Calculated properties

We ran BLYP on AlCl3 (space group C2/m) (remark: it relaxed far from the starting structure) and found that its calculated bandgap energy is 5.21 eV.

Experiment gives CoSb3 (Im-3) a band gap of 0.04 eV (skutterudite, single crystal, Shubnikov-de Haas). We ran mTASK on CoSb3 skutterudite (r2SCAN-optimized structure) and found that its calculated bandgap energy is 0.54 eV.

Measurements on CdS (P63mc) find a bulk modulus of 61.5 GPa. When zinc-blende CdS (space group F-43m) is calculated with PET-OMAD, Reuss's bound at 300 K, on a structure that the potential relaxed and DFT didn't, the K_0 is 59 GPa.

We ran HSEsol on Cs2HfF6 (space group #164) and found that its calculated direct band gap is 9.53 eV.

When GdVO4 (I41/amd) is measured, the bulk modulus is 114.6 GPa (powder, ultrasonic measurements). When zircon GdVO4 is calculated with DFT (PBE), the K_0 is 119 GPa.

As measured, ZnTe (F-43m) has an electronic permittivity of 7.3 (optical dielectric constant). When ZnTe is calculated with r²SCANh, the electronic part of the relative permittivity (ε_el) is 7.38.

When HgIn2Te4 (I-4) is measured, the band gap is 0.86 eV (defect chalcopyrite (uncertain), 298 K). We ran G0W0@r²SCAN, plus r²SCAN's shift by spin-orbit coupling on defect chalcopyrite HgIn2Te4 (r2SCAN+rVV10 optimized structure) and found that its calculated bandgap energy is 1.18 eV.

Experiment gives ZnS (F-43m) a zone-centre LO phonon of 352 cm⁻¹ (β). When zinc-blende ZnS is calculated with RPBE, the highest zone-centre mode frequency (LO/TO splitting included) is 318 cm^-1 and the longitudinal-optical (LO) phonon frequency at the Brillouin zone center is 318 cm^-1.